| Compound | Symmetry | System | Functional | Remark | Result | observed |
|---|---|---|---|---|---|---|
| Ag4BiNa2NbTe8 | Amm2, No. 38 | - | DFT-r2SCAN | doubtful: it includes the strain energy of another functional's geometry | energy of mixing from NaAg2NbTe4 and NaAg2BiTe4 in the I-42m structure 4.296 meV/atom | - |
| intermetallic HfCoPt6 | P4/mmm, No. 123 | substitutional Ga impurity at the Co site, 1 in 4 | DFT-PBEsol | - | lattice constant a 3.928 Å; lattice constant c 7.814 Å; mean distance from the doped site to its 12 nearest neighbours 2.763 Å; change in volume per atom 0.506 % | - |
| wurtzite MgTe | P63mc | (10-10) surface, 11.9 Å film | DFT-PBEsol | - | computed band gap 2.4 eV | bulk MgTe (β, wurtzite, P63mc): band gap = 3.49 eV (direct) |
| C15 ZrZn2 | Fd-3m | neutral Zr vacancy, 24-atom cell, Zr-rich | DFT (LDA) | doubtful: it includes the strain energy of another functional's geometry | formation energy 2.0 eV | - |
| sodium aluminum phosphide (Na3AlP2) | Ibam, No. 72 | substitutional Te impurity at the P site, 6.25% Te | DFT-r2SCAN | - | lattice constant a 6.831 Å; lattice constant b 13.26 Å; lattice constant c 6.038 Å; mean distance from the doped site to its 2 nearest neighbours 2.844 Å; change in volume per atom 2.910 % | - |
| fcc Ir | Fm-3m | (001) surface, 11.5 Å film | DFT-PBE | - | density of states within about 0.2 eV of the Fermi level 0.927 states/eV per atom | - |
| 1T-PtSe2 | P-3m1 | - | PBE+D3(BJ) | - | density of states within about 0.4 eV of the Fermi level 0.247 states/eV per atom | - |
| intermetallic Ag3La | Fm-3m, No. 225 | - | DFT-r2SCAN | doubtful | density of states within about 0.4 eV of the Fermi level 0.529 states/eV per atom | - |
| monoclinic InSe | C2/m | - | MACE-MPA-0 (machine-learned potential) | doubtful: it includes the strain energy of another functional's geometry | formation energy -0.5 eV per atom | InSe (phase not stated): formation enthalpy = -28.2 kcal/mol, or -0.611 eV/atom (298 K, combustion calorimetry) |
| Ga2SiTe | P3m1 | (11-20) surface, 6.2 Å film | DFT-PBE | - | mean distance to the nearest neighbour 2.512 Å; distance between the film's outermost nuclei 4.817 Å; shortest distance between two atoms 2.406 Å | - |
| α-O2Pt | P63mc, No. 186 | - | PBE+D3(BJ) | - | lattice constant a 3.145 Å; lattice constant c 8.442 Å; density 10.43 g/cm³; mean distance to the nearest neighbour 2.045 Å; mean spacing of the layers 4.221 Å | a = 3.1, c = 8.32 Å (powder); O2Pt (P-3m1): density = 10.2 g/cm³ |
| GeO8SiSn2 | Cmm2, No. 35 | (100) slab, 9.6 Å film | DFT-PBE | - | electron affinity 6.0 eV | - |
| Ti2MoCN2 | P-6m2 | S substituting for N, 1 in 8 | DFT-PBE | doubtful: it includes the strain energy of another functional's geometry | substitution energy 1.6 eV | - |
| titanium chromium selenide (TiCrSe2) | P-3m1, No. 164 | (11-20) slab, 3.6 Å film | DFT-PBE | doubtful: it includes the strain energy of another functional's geometry | surface energy 0.3 J/m² | - |
| ClIn2N | Pmn21, No. 31 | 2D sheet, 2 layers | SevenNet-l3i5+D3(BJ) (machine-learned potential) | - | cleavage energy 0.4 J/m² | - |
| L12 Al3Sc | Pm-3m, No. 221 | (111) slab, 11.8 Å film | DFT (LDA) | doubtful: it includes the strain energy of another functional's geometry | surface energy 1.5 J/m² | - |
| ordered Sn0.75Ge0.25O2 | Immm, No. 71 | neutral Sn monovacancy (site 2 of 2), 24-atom cell | DFT-r2SCAN | - | computed widest gap near the Fermi level 0.711 eV; computed gap between filled and empty levels 0.072 eV | - |
| titanium chromium nitride (TiCrN2) | P4/mmm, No. 123 | (110) slab, 8.3 Å film | DFT-r2SCAN | - | work function 3.3 eV | - |
| titanium sulfide (TiS) | P-6m2, No. 187 | (11-20) slab, 6.4 Å film | DFT (LDA) | - | work function 4.0 eV | - |
| SnGe4C | Cm | - | PET-OMat-S (machine-learned potential) | - | volume 22 Å³ per atom | - |
| ClCs6IO2 | P-6m2, No. 187 | (11-20) slab, 8.1 Å film | HSE06@PBE | - | electron affinity 1.0 eV | - |
| Al5BN6 | P-62m, No. 189 | - | r²SCAN+rVV10 | - | shear modulus (Hill average) 52.24 GPa; Young's modulus (Hill average) 135.3 GPa; Poisson's ratio (Hill average) 0.295 | - |
| Ge5Si | Cm | In substituting for Si, under +1.5% of biaxial strain in the (11-20) plane ({110} on the underlying cubic axes), 1 in 4 | DFT-PBE | - | computed gap between filled and empty levels 0.000 eV | - |
| AsBiSiZn | R3m, No. 160 | substitutional Sn impurity at the As site, 1 in 7 | DFT-PBE | doubtful: it includes the strain energy of another functional's geometry | substitution energy 1.4 eV | - |
| HfO8SiTi2 | Pm, No. 6 | - | PBE0 | - | computed band gap 4.2 eV | - |
| Pt2Bi3Sb | R-3 | - | PET-MAD-S 1.6 (machine-learned potential) | without LO-TO splitting | highest zone-center phonon 170 cm⁻¹ | - |
| ordered AlSe0.5S0.5 | R3m, No. 160 | 2D sheet, 2 layers | optB88-vdW | doubtful | ionization energy 6.0 eV | - |
| indium aluminum oxide (InAlO3) | R32, No. 155 | - | DFT-PBEsol | - | electron effective mass 0.26 electron masses | - |
| barium zirconium tin oxide (Ba2ZrSnO6) | Fm-3m, No. 225 | neutral Zr monovacancy, 40-atom cell | DFT-PBE | doubtful: the moment doesn't fit the electron count, so bands are partly filled on this k-mesh | net spin moment of the cell 3.334 μB; largest spin moment on one atom 0.291 μB | - |
| cesium rubidium tin chloride (CsRbSnCl6) | F-43m, No. 216 | neutral Sn monovacancy, 36-atom cell | DFT-HSE06 | - | computed widest gap near the Fermi level 2.418 eV; computed gap between filled and empty levels 2.418 eV | - |
| Hf2TiC3 | Cmmm | - | r²SCAN+rVV10 | doubtful: it includes the strain energy of another functional's geometry | formation energy -1.1 eV per atom | - |
| spinel Al2CdO4 | - | - | DFT-PBE | - | highest zone-centre vibration of the computed cell 747.3 cm⁻¹ | - |